Calculated properties

Calculations on BaAl2Si2 [Pnma, orthorhombic] with PBEsol, Reuss's bound at 300 K yield a BR (300 K, PBEsol) of 58.7 GPa.
Experiment gives LaRu2P2 (I4/mmm) a bulk modulus of 105 GPa (ThCr2Si2-type tetragonal (uncollapsed), single crystal, high-pressure single-crystal x-ray diffraction). With PBEsol, Reuss's bound at 300 K, we obtain for LaRu2P2 [I4/mmm] a BR (300 K, PBEsol) of 104 GPa.
With PBEsol, Reuss's bound at 300 K, we obtain for sulvanite-type copper tantalum sulfide [P-43m, cubic] a BR (300 K, PBEsol) of 43 GPa.
With PBEsol, Reuss's bound at 300 K, we obtain for MgBe2P2 [P-3m1, trigonal] a BR (300 K, PBEsol) of 88 GPa.
When CdSe (wurtzite, P63mc) is measured, the bulk modulus is 53 GPa. With PBEsol, Reuss's bound at 300 K, we obtain for zinc-blende CdSe [F-43m] a BR (300 K, PBEsol) of 51.2 GPa.
Experimentally, MgSe (Fm-3m) has a bulk modulus of 62.8 GPa (powder, energy-dispersive X-ray diffraction under pressure). With PBEsol, Reuss's bound at 300 K, we obtain for zinc-blende MgSe [F-43m] a BR (300 K, PBEsol) of 46.5 GPa.
With PBEsol, Reuss's bound at 300 K, we obtain for NaSnAs [P63mc, hexagonal] a BR (300 K, PBEsol) of 26 GPa.
Calculations on Ir5Zn2SiB2 [P4/mbm, tetragonal] with PBEsol, Reuss's bound at 300 K yield a BR (300 K, PBEsol) of 268.1 GPa.